Calculations on N substituting for O (next to 3 Mg and 1 Zn) in MgZnO2 (R3m) (under +3% of biaxial strain in the (0001) plane ({111} on the underlying cubic axes), 1 in 14) with GGA-PBEsol yield a calculated maximum bandgap in the neighbourhood of the Fermi energy of 0.907 eV and a calculated occupied-unoccupied gap of 0.148 eV. In the lab, Mg0.5Zn0.5O (alloy) shows a band gap of 4.5 eV (film).

Calculations on ferroelectric LiNbO3 (R3c) with HSE06@PBE yield a calculated maximum bandgap in the neighbourhood of the Fermi energy of 5.524 eV and a calculated occupied-unoccupied gap of 5.524 eV. Measurements on it find a band gap of 4.2 eV (trigonal, single crystal).

With HSE, we obtain for N substituting for O (site 1 of 2) in Na2TaNbO6 (R3) (1 in 18) a calculated maximum bandgap in the neighbourhood of the Fermi energy of 1.675 eV, a cell spin magnetic moment of 1 Bohr magnetons and a largest local magnetic moment (spin contribution) of 0.584 Bohr magnetons.

Calculations on the point defect Sᵢ (q = 0) in scandium oxysulphide (P6₃/mmc) (30-atom supercell) with B3LYP yield a calculated maximum bandgap in the neighbourhood of the Fermi energy of 2.187 eV and a calculated occupied-unoccupied gap of 2.187 eV.

With HSE, we obtain for a sheet of PtSe2 a calculated maximum bandgap in the neighbourhood of the Fermi energy of 2.005 eV and a calculated occupied-unoccupied gap of 2.005 eV.

With HSE06@PBE, we obtain for the point defect V_Se (q = 0) (next to 3 Ge) in SnGeSeTe (Pm) (32-atom supercell) a calculated maximum bandgap in the neighbourhood of the Fermi energy of 0.681 eV and a calculated occupied-unoccupied gap of 0.681 eV.

Calculations on As substituting for S in Hf2ZrS2Se4 (Cm) (1 in 6) with rVV10 (remark: doubtful) yield a calculated maximum bandgap in the neighbourhood of the Fermi energy of 0.242 eV.

Calculations on the point defect N_O (6-fold site) in A-type yttrium(III) oxide (with 5.56% nitrogen) with GGA-PBE yield a calculated maximum bandgap in the neighbourhood of the Fermi energy of 2.977 eV and a calculated occupied-unoccupied gap of 0.252 eV. Experiment gives undoped Y2O3 (Ia-3) a band gap of 5.6 eV (approximate).

Calculations on chalcopyrite beryllium silicon nitride with mBJ yield a calculated maximum bandgap in the neighbourhood of the Fermi energy of 5.139 eV and a calculated occupied-unoccupied gap of 5.139 eV.

With GGA-PBE, we obtain for Mg₂CdZn₃O₆ (Cm) a calculated maximum bandgap in the neighbourhood of the Fermi energy of 0.853 eV and a calculated occupied-unoccupied gap of 0.853 eV.

With revPBE, we obtain for MoPO₅ (P4/n) a calculated maximum bandgap in the neighbourhood of the Fermi energy of 1.947 eV and a calculated occupied-unoccupied gap of 0.655 eV.

With HSE, we obtain for the point defect Re_Mo in ordered W₀.₅Mo₀.₅S₂ (P6̄m2) (1 out of 4) a calculated maximum bandgap in the neighbourhood of the Fermi energy of 0.550 eV, a calculated occupied-unoccupied gap of 0.000 eV, a cell spin magnetic moment of 1 Bohr magnetons and a largest local magnetic moment (spin contribution) of 0.366 Bohr magnetons. As measured, undoped W0.5Mo0.5S2 (alloy, P63/mmc) has a band gap of 1.4 eV (photoluminescence at ambient conditions).